Calculated properties

We ran r²SCAN+rVV10 on HfO2 (Pbcn, no. 60) and found that its shear modulus is 80 GPa and its Young's modulus is 210 GPa. Experimentally, HfO2 (P21/c) has a shear modulus of 109.2 GPa (powder, sonic resonance at room temperature) and a Young's modulus of 283.6 GPa (powder, sonic resonance at room temperature).
When PrZnGa3 (I4mm, no. 107) is calculated with r2SCAN, the shear modulus is 35 GPa and the Young's modulus is 92 GPa.
We ran r²SCAN+rVV10 on Sr5Bi3O (I4/mcm, no. 140) and found that its shear modulus is 26 GPa and its Young's modulus is 62 GPa.
We ran PBEsol on Ba3Pd2Au3 (Cmcm, no. 63) and found that its shear modulus is 16 GPa and its Young's modulus is 44 GPa.